Computed values

KTl<sub>3</sub>O<sub>2</sub>F<sub>4</sub> in P2<sub>1</sub>/m, No. 11 by DFT (PBE) => calculated electronic band gap 1.58 eV
CsInBr<sub>2</sub> in Cmcm, No. 63 by r2SCAN+rVV10 => calculated electronic band gap 2.22 eV
TiBr in R-3m, No. 166 by r2SCAN+rVV10 => calculated electronic band gap 0.00 eV
LiInO2 in I41/amd, start: r²SCAN by GW (G₀W₀@r2SCAN) => calculated electronic band gap 3.92 eV; vs expt.: band gap = 4.0 eV (tetragonal, powder, UV-vis diffuse reflectance)